First-principles data

| Compound | Symmetry | System | Theory | Remark | Result | measured |
|---|---|---|---|---|---|---|
| Ta₃CrAl₂C₂ | P3m1, trigonal | under biaxial strain of +2% in the (0001) plane | DFT-r2SCAN | - | out-of-plane strain normal to (0001) -1.574 % | - |
| Pt₂NiSi₃ | R3m, rhombohedral | - | rev-vdW-DF2 | - | calculated Eg 0.00 eV | - |
| Li₃MgRe₂Pd₁₈ | I4mm, tetragonal | - | DFT-PBEsol | - | heat of formation -0.15 eV atom⁻¹ | - |
| Cu₂CoSiTe₄ | I4̄2m, tetragonal | - | DFT-PBEsol | not the ground state | mean density of states in a window of roughly ±0.2 eV centred on EF 0.662 states/eV per atom; near-EF spin polarization -32.92 %; maximum local spin moment 1.449 μB | - |
| Co₂Sn₃Pb | Pn3̄m, cubic | - | PET-OMat-S (machine-learned potential) | without LO-TO splitting | highest optical phonon frequency at Γ 171 cm⁻¹ | - |
| FeCo₂Sn | P4/mmm, tetragonal | - | DFT-r2SCAN | - | magnetic moment 1.48 μB per atom | FeCo2Sn (Fm-3m): saturation moment per atom 1.295 μB (film, 5 K, magnetometry) |
| LiZrNiIn | P4/nmm, tetragonal | - | DFT-HSE06 | - | mean density of states in a window of roughly ±0.4 eV centred on EF 0.359 states/eV per atom | - |
| Ti₂Ir₂Zn | P4/mbm, tetragonal | - | MACE-MPA-0 (machine-learned potential) | - | bulk modulus K 135 GPa | - |
| ordered Cs₂Mg₀.₅Cd₀.₅Ge | C2/m, monoclinic | - | DFT-PBEsol | - | θD from the mean sound velocity 113.6 K | - |
| ferroelectric LiTaO3 | R3c | +1% uniaxial strain along [1-100] | DFT-r2SCAN | doubtful | hole conductivity effective mass (directional harmonic mean) 2.311 mₑ | - |
| Pt₂PdMn₃ | P3m1, trigonal | ferromagnetic configuration | DFT-PBEsol | - | magnetic moment 1.57 μB per atom | - |
| Ge₂S₃ | R3̄, rhombohedral | - | DFT-HSE06 | - | calculated Eg 0.81 eV | - |
| WMo₁₁ | Immm, orthorhombic | - | DFT-r2SCAN | - | calculated Eg 0.00 eV | - |
| ZrS3 | Cmcm | at 1.5 GPa | TPSS | - | calculated Eg 0.99 eV | ZrS3 (monoclinic, P21/m) at ambient pressure: optical gap 2.17 eV (single crystal, optical transmission) |
| ilmenite nickel(II) titanate | R3̄, rhombohedral | uniaxial [0001] strain of -2% | DFT-r2SCAN | - | magnetic moment 0.40 μB per atom | unstrained NiTiO3 (R-3): saturation moment per atom 0.446 μB (in a saturating field, 1.5 K, pulsed-field magnetisation) |
| Ca₂PdH₄ | I4/mmm, tetragonal | - | DFT-r2SCAN | - | elastic modulus C13 27.13 GPa; elastic modulus C33 102.2 GPa; elastic modulus C44 22.07 GPa; Poisson's ratio (Voigt–Reuss–Hill average) 0.253; longitudinal sound velocity vl (polycrystalline) 4.982 km s⁻¹; shear sound speed (polycrystalline) 2.866 km s⁻¹ | - |
| Mn₄CoGe | Cmmm, orthorhombic | - | DFT-PBEsol | doubtful | mean density of states in a window of roughly ±0.2 eV centred on EF 1.104 states/eV per atom; near-EF spin polarization -20.57 %; maximum local spin moment 1.916 μB | - |
| ZrTi₅AlSb₂ | Amm2, orthorhombic | - | PET-OMAD-S (machine-learned potential) | - | lowest ω_opt(Γ) (< 0 if imaginary) 82.75 cm⁻¹ | - |
| TaRe₂S₂Se₄ | P3m1, trigonal | - | r2SCAN+D3(BJ) | - | calculated Eg 0.00 eV | - |
| TiSi₃NbC₅ | P3m1, trigonal | uniaxial [0001] strain of +0.5% | DFT-r2SCAN | - | V/N 11.7 A^3/atom | - |
| Ga₂Al₄P₃Sb₃ | P4̄m2, tetragonal | P4̄m2 chemical order, 22% hetero-pairs | DFT-HSE06 | - | heat of formation -0.38 eV atom⁻¹ | - |
| In₃Ga₄N₃As₄ | R3m, rhombohedral | - | PET-OMat-S (machine-learned potential) | - | bulk modulus K 70 GPa | - |
| KNbO3 | Pm-3m | +1% uniaxial strain along [001] | DFT-HSE06 | - | calculated smallest valence-to-conduction band gap at the same k-point 3.531 eV; median photon energy of the optical transitions 7.192 eV; total energy per atom referenced to zero strain 1.405 meV/atom; σ (uniaxial, tension positive) 3.878 GPa | - |
| Ir₂CoPt | P4mm, tetragonal | parallel spin alignment | rVV10 | - | V/N 14.3 A^3/atom | - |
| ordered Sn₀.₂₅Ge₀.₇₅Se₀.₇₅Te₀.₂₅ | Pm, monoclinic | under biaxial strain of +2.4% in the (001) plane, other dimensions fixed | DFT (LDA) | - | calculated Eg 0.65 eV | - |
| InB₃N₂As₂ | Pmm2, orthorhombic | - | GW (G0W0@r2SCAN) | - | calculated Eg 0.54 eV | - |
| Ag₈CuBi₃ | P3m1, trigonal | - | r2SCAN+SOC | doubtful | mean density of states in a window of roughly ±0.4 eV centred on EF 0.349 states/eV per atom | - |
| rock-salt cadmium telluride | - | under uniaxial strain of +1.6% in the [001] direction, other dimensions fixed | DFT-PBEsol | - | mean density of states in a window of roughly ±0.2 eV centred on EF 0.466 states/eV per atom; mean Fermi speed 5.889 10⁵ m/s; total energy per atom referenced to zero strain 1.760 meV/atom; σ (uniaxial, tension positive) 1.438 GPa | - |
| Nb₂MoO₈ | Cmm2, orthorhombic | - | DFT-PBEsol | - | conduction-band effective mass 1.24 mₑ | - |
| Hf₂FeN | P6₃/mmc, hexagonal | fixed Hf₂GaN cell | DFT-PBEsol | - | magnetic moment 0.25 μB per atom | - |
| ordered Ba₀.₂₅Sr₀.₇₅PtTe | C2/m, monoclinic | uniaxial [010] strain of +0.5% | DFT-HSE06 | - | V/N 27.1 A^3/atom | - |
| Co4Pd3Ni3 | P3m1 | - | DFT-PBEsol | - | mean density of states in a window of roughly ±0.2 eV centred on EF 1.147 states/eV per atom; near-EF spin polarization -67.72 %; maximum local spin moment 1.883 μB | - |